First-principles data

Crystal; Symmetry; Case; Method; Remark; Result; measured
Mg2ZrRh4Ge; P4/mmm, tetragonal; Hf_Zr, substitution level 1/4; PBEsol; -; density of states within about 0.4 eV of the Fermi energy 0.291 states/eV per atom; -
tungsten digermanide; I4/mmm, tetragonal; Pb_W, Pb doping level: 20%; HISS; -; density of states within about 0.4 eV of the Fermi energy 0.288 states/eV per atom; -
Sr2MgIn7; P-4m2, tetragonal; C_i^{0}, simulation box of 30 atoms; HSE06; -; density of states within about 0.4 eV of the Fermi energy 0.272 states/eV per atom; -
TiV2NbO8; Pm, monoclinic; S_O (site 4 of 8), substitution level 1/16; WC; -; "density of states within about 0.4 eV of the Fermi energy 0.295 states/eV per atom; spin polarization around the Fermi energy 42.19 %; total spin magnetic moment of the cell 4.786 μB; maximum atom-resolved spin moment 1.351 μB"; -
L10 iron platinum; P4/mmm, tetragonal; -; r2SCAN; -; "density of states within about 0.4 eV of the Fermi energy 0.608 states/eV per atom; spin polarization around the Fermi energy -54.95 %; maximum atom-resolved spin moment 3.281 μB"; ordered moment = 2.8 μB (for Fe, by neutron diffraction, on a bulk sample)
Y3Ni2AuIn3; P31m, trigonal; O_i^{0}, simulation box of 27 atoms; HISS; -; density of states within about 0.4 eV of the Fermi energy 0.404 states/eV per atom; -
MoRu5; P-6m2, hexagonal; -; BEEF-vdW; -; density of states within about 0.4 eV of the Fermi energy 0.991 states/eV per atom; -
MgTiPd14; P4/mmm, tetragonal; O_i^{0}, simulation box of 32 atoms; PBEsol; -; density of states within about 0.4 eV of the Fermi energy 1.071 states/eV per atom; -
CoNiAgAl3; I4/mmm, tetragonal; -; PBEsol+SOC; -; density of states within about 0.4 eV of the Fermi energy 0.508 states/eV per atom; -
Y10Ga3As3; P-62m, hexagonal; V_As^{0}, simulation box of 32 atoms; r2SCAN; -; density of states within about 0.4 eV of the Fermi energy 0.680 states/eV per atom; -
SnPt4S7Se3; P3m1, trigonal; -; rev-vdW-DF2; -; density of states within about 0.4 eV of the Fermi energy 0.147 states/eV per atom; -
LiLaGe2; Pnma, orthorhombic; -; LDA; -; density of states within about 0.4 eV of the Fermi energy 0.305 states/eV per atom; -
NbW3S3Se5; P3m1; neutral Nb-on-W antisite (site 3 of 3), 36-atom cell; MS-PBEl; -; density of states within about 0.4 eV of the Fermi energy 0.345 states/eV per atom; -
FeNiSnO4; Imma; Bi substituting for Fe, 1 in 4; PBEsol; -; "density of states within about 0.4 eV of the Fermi energy 0.542 states/eV per atom; spin polarization around the Fermi energy -26.74 %; total spin magnetic moment of the cell 5.66 μB; maximum atom-resolved spin moment 3.322 μB"; -
Sr3HfFe2O9; P-3m1, trigonal; -; PBEsol+U; -; "density of states within about 0.4 eV of the Fermi energy 0.256 states/eV per atom; spin polarization around the Fermi energy 25.13 %; maximum atom-resolved spin moment 3.699 μB"; -
MoReS4; Pc, monoclinic; -; WC; -; density of states within about 0.4 eV of the Fermi energy 0.490 states/eV per atom; -
InAl5N3P3; P3m1; -; LDA; -; density of states within about 0.4 eV of the Fermi energy 0.094 states/eV per atom; -
Ga3AlN3As; Pm, monoclinic; V_N^{0} (site 4 of 6), simulation box of 32 atoms; r2SCAN; -; density of states within about 0.4 eV of the Fermi energy 0.093 states/eV per atom; -
CmO2; Fm-3m; -; PBEsol; doubtful; "density of states within about 0.4 eV of the Fermi energy 0.634 states/eV per atom; spin polarization around the Fermi energy 100 %"; -
Hf4ZrS8Te2; P3m1; neutral S vacancy (site 4 of 8), 45-atom cell; HSE06+D3(BJ); -; density of states within about 0.4 eV of the Fermi energy 0.262 states/eV per atom; -
HfPdGa; P-62c, hexagonal; Li_Pd (10-fold site), substitution level 1/12; r2SCAN+rVV10; -; density of states within about 0.4 eV of the Fermi energy 0.377 states/eV per atom; -
SrSnZnSb2; Cmc2_1, orthorhombic; -; HSE06; -; density of states within about 0.4 eV of the Fermi energy 0.094 states/eV per atom; -
Ca2RhIr3Sn4; C222, orthorhombic; As_Sn (site 2 of 3), substitution level 1/12; r2SCAN+SOC; -; density of states within about 0.4 eV of the Fermi energy 0.469 states/eV per atom; -
Ta2Re5; C2/m, monoclinic; -; HSE06; -; density of states within about 0.4 eV of the Fermi energy 0.526 states/eV per atom; -